First-principles data

| formula | symmetry | system | lab value | theory | remark | result |
|---|---|---|---|---|---|---|
| rhombohedral BaTiO3 | R3m | - | BaTiO3 (P4mm): Young's modulus 118 GPa (298 K, commercial ceramic); BaTiO3 (tetragonal, P4mm): shear modulus 67 GPa (polycrystal, 293 K, isotropic average from single-crystal data) | PBEsol | - | Hill-averaged shear modulus GH 60.39 GPa; Hill-averaged Young's modulus 155.9 GPa; elastic constant C11 268.2 GPa; elastic constant C12 79.67 GPa; elastic constant C13 42.99 GPa |
| ZrSSe | C2/m | -0.75% uniaxial strain along [010] | - | GFN1-xTB (tight binding) | doubtful: it relaxed to a cell whose proportions differ from the given one's by over 8% | strain-induced change in total energy 0.276 meV atom⁻¹; σ (uniaxial, tension positive) -0.511 GPa |
| HfBiCl | - | 2D sheet, +2% biaxial strain in its plane | - | r2SCAN | doubtful | work function Φ 3.82 eV |
| WMoSe4 | - | 2D sheet, +1% biaxial strain in its plane | - | GFN1-xTB (tight binding) | without LO-TO splitting | highest Γ-point phonon frequency 304 1/cm |
| LiScCl4 | - | 2D sheet | - | PBEsol | - | IP 7.88 eV |
| Nb2WZrSe8 | Imm2 | - | - | LAK | - | average DOS within approximately ±0.4 eV of the Fermi level 0.547 states/eV per atom |
| PbHgSSe | P3m1 | at 2 GPa | - | vdW-DF2 | - | calculated energy gap 0.46 eV |
| Sn2SSe | R-3m | - | - | PBEsol | - | bulk modulus 58 GPa |
| Ga2AlP2As | P3m1 | - | - | GFN1-xTB (tight binding) | - | lowest zone-centre optic mode frequency (negative when imaginary) 54.47 1/cm |
| AgCuSn2 | P3m1 | - | - | PBEsol | doubtful | mean magnitude of the group velocity on the Fermi surface 9.145 10⁵ m/s; (ρλ)_avg over directions 7.871 10⁻¹⁶ Ω m²; resistivity–mean free path product in the basal plane 7.830 10⁻¹⁶ Ω m²; ρ0λ along c 7.955 10⁻¹⁶ Ω m² |
| tetragonal hafnium oxide | - | -1% biaxial strain in the (001) plane | unstrained HfO2 (P21/c): volume 11.53 Å³/atom (diffraction) | PBEsol | - | V/N 10.6 Å3/atom |
| Ag3CdNiSe4 | P-43m | +0.5% uniaxial strain along [001] | - | PET-OMat-S (machine-learned potential) | - | strain-induced change in total energy 0.029 meV atom⁻¹; σ (uniaxial, tension positive) 0.056 GPa |
| HfTiS4 | P-3m1 | +2% biaxial strain in the (0001) plane | - | PBE+D3(BJ) | - | calculated energy gap 0.16 eV |
| TiTaCo8Cu2 | R3m | -2% uniaxial strain along [0001] | - | MACE-MPA-0 (machine-learned potential) | - | strain-induced change in total energy 3.732 meV atom⁻¹; σ (uniaxial, tension positive) -4.968 GPa |
| PbCdS2O6 | Pm | - | - | MACE-MPA-0 (machine-learned potential) | - | lowest zone-centre optic mode frequency (negative when imaginary) -76.19 1/cm |
| Co3Au | Pm-3m | - | - | AM05 | - | magnetic moment 1.26 μ_B/atom |